With GW (G0W0 from PBE), we obtain for MnPt (Pm-3m, no. 221) (keeping the NiMn lattice) a calculated electronic band gap of 0.00 eV. In experiments on unstrained MnPt (P4/mmm), the band gap is 0 eV (metallic, no gap).